DFT results

M'-YTaO4 (+1.2% shear strain between [010] and [001]) was studied in DFT-HSE06, where its calculated minimum vertical band gap equals 6.147 eV, its reciprocal of the direction-averaged inverse hole effective mass equals 1.897 m_0, its strain-induced change in total energy equals 0.351 meV per atom and its shear component of the stress tensor equals 0.768 GPa. In the lab, unstrained YTaO4 (C2/c) shows a band gap of 5.0 eV (transmittance).
Within sX-LDA, ordered Mg0.8Cd0.2S0.8Te0.2 in I4/m is found to have a calculated minimum vertical band gap of 1.876 eV.
Within DFT-HSE06, 33R-SiC (at 4 GPa) is found to have a calculated minimum vertical band gap of 4.171 eV. Measurements on SiC (3C, F-43m) at ambient pressure find a smallest direct gap of 6.0 eV (298 K).
ZnTl3AsSe4 in P1 (+0.5% biaxial strain in the (001) plane) was studied in DFT-HSE06, where its calculated minimum vertical band gap equals 0.773 eV, its strain-induced change in total energy equals 0.216 meV per atom and its direction-averaged in-plane stress σ_ip (positive for tension) equals 0.265 GPa.
Within DFT-r2SCAN, ScWN3 in Pmc21 is found to have a calculated minimum vertical band gap of 2.072 eV.
Within rev-vdW-DF2, Ga3Se2S in P3m1 (at 8 GPa) is found to have a calculated minimum vertical band gap of 1.066 eV.
Within DFT-r2SCAN, calcite-type AlBO3 is found to have a calculated minimum vertical band gap of 6.956 eV.
Within HSEsol, InBr in Cmcm (-4.5% biaxial strain in the (010) plane) is found to have a calculated minimum vertical band gap of 1.285 eV. In the lab, unstrained InBr (Cmcm) shows a smallest direct gap of 2.33 eV (2 K, polarised reflection).
ordered CdS0.5Se0.5 in R-3m (+1.5% shear strain between [1-100] and [11-20]) was studied in HSE12s, where its calculated minimum vertical band gap equals 0.867 eV.
Within SG4, Ba4O2TeSe in Amm2 (on the lattice of Sr4O2TeSe) is found to have a calculated minimum vertical band gap of 1.404 eV.
Within DFT-r2SCAN, chalcopyrite AgAlSe2 is found to have a calculated minimum vertical band gap of 1.777 eV. Experiment gives AgAlSe2 (I-42d) a band gap of 2.55 eV (chalcopyrite).
Within HLE16, K2CdSnCl6 in R3 is found to have a calculated minimum vertical band gap of 3.616 eV.
Within r2SCAN+rVV10, ordered Mg0.25Cd0.75S0.25Se0.75 in P3m1 (-1.5% biaxial strain in the (0001) plane) is found to have a calculated minimum vertical band gap of 1.454 eV.
MgCu2TiTe4 in I-4 was studied in HSEsol, where its calculated minimum vertical band gap equals 1.836 eV.
Within HSE06+D3(BJ), C8H4Cl2N2 in C2/c (at 4 GPa) is found to have a calculated minimum vertical band gap of 3.264 eV.
SnPb3O6 in R3 was studied in rev-vdW-DF2, where its calculated minimum vertical band gap equals 1.739 eV.
C4H4N6S2 in C2/c was studied in DSH, where its calculated minimum vertical band gap equals 6.377 eV.
CdClI in P2_1/m (+3.6% uniaxial strain along [001], other dimensions held) was studied in HSE06+D3, where its calculated minimum vertical band gap equals 3.359 eV, its strain-induced change in total energy equals 4.631 meV per atom and its stress along the uniaxial loading direction (positive for tension) equals 1.405 GPa.
MgCd3Zn2S6 in P3m1 (-1% biaxial strain in the (11-20) plane) was studied in revM06, where its calculated minimum vertical band gap equals 3.950 eV.
Within DFT (LDA), C20H16 in P-1 (at 4.5 GPa) is found to have a calculated minimum vertical band gap of 2.610 eV.
ordered Ga0.375Al0.625P0.875As0.125 in R3m (+1.5% biaxial strain in the (0001) plane) was studied in DFT-HSE06, where its calculated minimum vertical band gap equals 2.386 eV, its strain-induced change in total energy equals 5.099 meV per atom and its direction-averaged in-plane stress σ_ip (positive for tension) equals 2.784 GPa.
Within DFT-HSE06, Cd2Ge3O8 in C2/m (+2.4% uniaxial strain along [100], other dimensions held) is found to have a calculated minimum vertical band gap of 3.428 eV.
Within DFT-HSE06, SnCd3SeTe3 in Amm2 is found to have a calculated minimum vertical band gap of 1.451 eV.
MoO3 in Cmcm was studied in ωB97X, where its calculated minimum vertical band gap equals 6.778 eV. Experimentally, MoO3 (orthorhombic alpha-MoO3, Pnma) has a smallest direct gap of 3.2 eV (nanostructure, diffuse reflectance spectroscopy).